Simulation summary

[r²SCAN+rVV10] HgIn2Se3 (space group R3m): bulk modulus B_0 = 31 GPa
[r²SCAN+rVV10] CaBi2 (space group Cmcm): bulk modulus B_0 = 43 GPa
[DFT-r2SCAN] Y2W2O9 (space group P21/c): bulk modulus B_0 = 138 GPa
[DFT-r2SCAN] GeRu3O8 (space group Immm): bulk modulus B_0 = 257 GPa
[DFT-r2SCAN] Fe2Zn11 (space group I-43m): bulk modulus B_0 = 107 GPa
[DFT-r2SCAN] anhydrous carnotite (KUVO6): bulk modulus B_0 = 36 GPa
[DFT-r2SCAN] VFe (space group Fd-3m): bulk modulus B_0 = 162 GPa; vs expt.: VFe (Pm-3m): bulk modulus 176 GPa (ultrasonic pulse-echo)
[r²SCAN+rVV10] AsSe2 (space group C2): bulk modulus B_0 = 19 GPa
[r²SCAN+rVV10] HgH10C6O2 (space group P21/c): bulk modulus B_0 = 14 GPa
[DFT-r2SCAN] Hf3Be2B4 (space group C2/m): bulk modulus B_0 = 209 GPa
[DFT-r2SCAN] ThRh2In (space group P63/mmc): bulk modulus B_0 = 139 GPa
[r²SCAN+rVV10] La2IrGa (space group Amm2): bulk modulus B_0 = 72 GPa
[DFT-r2SCAN] CuCd2InSe4 (space group I-42m): bulk modulus B_0 = 56 GPa
[DFT-r2SCAN] Fe5Co6Ge (space group Immm): bulk modulus B_0 = 197 GPa
[DFT-r2SCAN] Ca2BiGaO6 (space group P21/c): bulk modulus B_0 = 153 GPa
[r²SCAN+D4] Si2Se (space group Pmmn): bulk modulus B_0 = 38 GPa
[DFT-r2SCAN] Ca2Au3Sb (space group Pmm2): bulk modulus B_0 = 63 GPa
[r²SCAN+rVV10] InMoO4 (space group Cmmm): bulk modulus B_0 = 214 GPa
[DFT-r2SCAN] ScRh4In3 (space group Im-3m): bulk modulus B_0 = 168 GPa
[r²SCAN+rVV10] K2CaPbO4 (space group P2/c): bulk modulus B_0 = 82 GPa
[DFT-r2SCAN] Ta16C8SbAs7 (space group P-6m2): bulk modulus B_0 = 227 GPa
[r²SCAN+rVV10] TlAl7Si16O40(O2)4 (space group P1): bulk modulus B_0 = 62 GPa
[DFT-r2SCAN] CaAg4MgS4 (space group P-3m1): bulk modulus B_0 = 70 GPa
[r²SCAN+rVV10] Ho3GeTe2 (space group Fddd): bulk modulus B_0 = 71 GPa